DFT results

Ta10Mo7S2 (I4/mmm) | r2SCAN+rVV10 | volume 16.6 Å³ per atom
Bi4Cu4O4S5 (P2/m, No. 10) | r2SCAN+rVV10 | volume 17.0 Å³ per atom
triclinic O3W | r2SCAN+rVV10 | volume 12.8 Å³ per atom [measured: volume 13.19 Å³/atom (diffraction)]
SrPdSe (I4/mmm) | r2SCAN | volume 29.1 Å³ per atom